First-principles data

* titanium(IV) selenide (P6₃mc): r²SCAN+rVV10 (remark: without LO-TO splitting) top zone-centre optical mode 317 cm-1
* bismuth(III) phosphate (Cmcm): r²SCAN+D4 (remark: without LO-TO splitting) top zone-centre optical mode 1059 cm-1 [experiment: BiPO4 (P21/c): highest zone-centre phonon = 1076 cm⁻¹ (FTIR of powder)]